tetragonal Er$_2$CoRu$_3$Ge$_4$ (space group P$\bar{4}$m2, no. 115) | r²SCAN | E$_f$ -0.64 eV per atom
hexagonal Mn$_3$Ga(10$\bar{1}$0) surface | r²SCAN | surface formation energy 1.32 J m⁻²
orthorhombic Sr$_2$SnS$_4$ (space group Ama2, no. 40) | the RPA on the bulk modulus (on r²SCAN's orbitals) | B$_0$ (RPA) 36.4 GPa
cubic Mg$_2$Ni$_6$B (space group Fm$\bar{3}$m, no. 225) | r²SCAN | mass density 6.79 g/cc | E$_{hull}$ (compound itself excluded from the hull) 8 meV/atom | cohesive energy 4.40 eV per atom | N(E$_F$) 0.78 per eV per atom
gamma-MoC(10$\bar{1}$1) surface | r²SCAN | surface formation energy 3.52 J m⁻²
monoclinic Zr$_2$NiP (space group P2$_1$/m, no. 11) | r²SCAN | mean atomic volume 16.7 Å3/atom
rhombohedral BaTiO$_3$ | r²SCAN | shear elastic modulus 52 GPa | E 137 GPa [experiment: BaTiO3 (P4mm): shear modulus = 37 GPa (298 K), Young's modulus = 110 GPa (298 K, poled ceramic)]
tetragonal CsLiCl$_2$ (space group P4/nmm, no. 129) | r²SCAN | net magnetization 0.00 μB/atom
rhombohedral Bi$_6$TaO$_{12}$ (space group R$\bar{3}$, no. 148) | r²SCAN | mass density 9.27 g/cc | E$_{hull}$ (compound itself excluded from the hull) 48 meV/atom | cohesive energy 4.51 eV per atom | N(E$_F$) 0.49 per eV per atom
trigonal ZrNb$_3$In$_2$C$_2$ (space group P3m1, no. 156) | r²SCAN | E$_f$ -0.60 eV per atom
half-Heusler LiMgSb (space group F$\bar{4}$3m, no. 216) | AFQMC on cohesion (against r²SCAN) | auxiliary-field quantum Monte Carlo correction to the cohesive energy 0.10 eV per atom
monoclinic Sr$_2$CrO$_5$(001) surface (space group C2/m, no. 12), non-spin-polarized | r²SCAN+U | ionisation energy 5.68 eV
tetragonal LiInO$_2$ | r²SCAN | mass density 5.86 g/cc | E$_{hull}$ (compound itself excluded from the hull) -42 meV/atom | cohesive energy 4.36 eV per atom
rhombohedral Sc$_2$O$_3$ (space group R$\bar{3}$c, no. 167) | the RPA on formation and cohesion (on r²SCAN's orbitals) | atomisation energy per atom within the random phase approximation (RPA) 6.88 eV per atom | RPA formation energy -3.84 eV per atom [experiment: Sc2O3 (Ia-3): cohesive energy = 7.03 eV per atom (with the zero-point motion left in, extrapolated to 0 K, from enthalpies of formation and atomisation), formation enthalpy = -1906.7 kJ/mol (298 K)]
LiV4O5F7 (space group P1) | r²SCAN+U | mean atomic volume 11.4 Å3/atom
tetragonal Nb$_4$O$_5$ (space group P4$_2$/nmc, no. 137) | r²SCAN | bulk modulus 247 GPa
monoclinic La$_3$YO$_6$ (space group Cm, no. 8) | r²SCAN | mass density 6.19 g/cc | E$_{hull}$ (compound itself excluded from the hull) 20 meV/atom | cohesive energy 7.01 eV per atom
wurtzite HgSe(10$\bar{1}$2) surface | PBEsol | surface formation energy 0.25 J m⁻²
walstromite (BaCa$_2$Si$_3$O$_9$) | derived from diffusion Monte Carlo on cohesion (with LDA's fixed nodes) and from the RPA on formation and cohesion (on r²SCAN's orbitals) | RPA underestimation of the cohesive energy 0.30 eV per atom
orthorhombic TaCuAl(311) surface (space group Amm2, no. 38) | r²SCAN | surface formation energy 2.37 J m⁻²
PrMnRhSi2 (space group I-4m2), (103) surface | r²SCAN | surface formation energy 1.52 J m⁻²
monoclinic AgCdAlTe$_3$ (space group Cc, no. 9) | G0W0 with spin-orbit coupling | calculated bandgap 1.76 eV
hexagonal Sr$_3$CrN$_3$ (space group P6$_3$/m, no. 176) | PBEsol+DMFT at 600 K | percentage of magnetic-ion-derived states at the poorer edge of the DMFT gap E$_g$, reported as 0 if E$_g$ is zero or set by a wide band 0.00 %
rutile SnO$_2$ | GW (G₀W₀@r²SCAN) | calculated bandgap 3.42 eV [experiment: band gap = 3.8 eV (rutile, powder, UV-vis-NIR diffuse reflectance)]